Task: estimate the GGA-PBE result for cubic perovskite SrNbO3 in No. 221 (-1.5% (001) biaxial strain).
Answer: DOS within ~0.2 eV of EF 0.242 states/eV per atom, E_strain 7.030 meV atom⁻¹ and average in-plane normal stress (+ tensile, − compressive) -5.837 GPa

Q: What does CHGNet 0.3.0 (machine-learned potential) give for beta-molybdenum digermanide (+0.5% (001) biaxial strain)?
A: The average volume per atom is 15.5 Å^3/atom.
Experiment gives unstrained MoGe2 (Pnma) a volume of 15.65 Å³/atom (diffraction).

Task: estimate the SevenNet-l3i5 (machine-learned potential) result for cobalt zirconium titanium oxide (Co2ZrTiO6) in No. 146.
Answer: lowest zone-center optical phonon frequency (negative if imaginary) 126.2 cm^-1

Q: What does GGA-PBEsol give for Al6P5As in P-4m2 (at 3 GPa) (remark: without LO-TO splitting)?
A: The highest Γ-point phonon frequency is 488 cm^-1.

Task: estimate the revPBE result for ordered W0.5Mo0.5N in No. 12 (uniaxial strain ∥ [010]: +1%, transverse dimensions constant) (remark: doubtful: the average over energy may be far from the value at the Fermi level itself, and can even change the other way).
Answer: DOS within ~0.4 eV of EF 0.464 states/eV per atom

Q: What does PET-MAD-S 1.6 (machine-learned potential) give for intermetallic CdPd2 in No. 227?
A: The lowest zone-center optical phonon frequency (negative if imaginary) is -54.32 cm^-1.

Q: What does revPBE+D3(BJ) give for Mg3SSe2 in No. 119?
A: The average volume per atom is 24.9 Å^3/atom.

Task: estimate the GGA-PBE result for 19H-SiC in P3m1.
Answer: average volume per atom 10.5 Å^3/atom
In experiments on it, the volume is 10.34 Å³/atom (diffraction).

Task: estimate the PBE+U result for BaMnC2O6 in No. 167.
Answer: formation energy -2.35 eV atom⁻¹

Q: What does GGA-PBEsol give for Sc3NSe3 in No. 189 (-1.5% axial strain in the [11-20] direction)?
A: The avg. transverse strain εT is 0.389 %.

Task: estimate the MACE-MPA-0 (machine-learned potential) result for RbYOTe in Pmm2.
Answer: average volume per atom 34.2 Å^3/atom

Task: estimate the r²SCAN result for Mn3VO4F3 in No. 146.
Answer: maximum site-projected spin moment 4.510 Bohr magnetons